Computed values

When In₃Al₂BiSb₄ (indium aluminum bismuth antimonide) (space group R3m) is calculated with r²SCAN+rVV10, the ΔE_f is -0.15 eV/atom. When TiSi2 (Fddd) is measured, the formation enthalpy is -160 kJ/mol (mass spectrometry). When C49-titanium disilicide is calculated with r2SCAN, the ΔE_f is -0.55 eV/atom.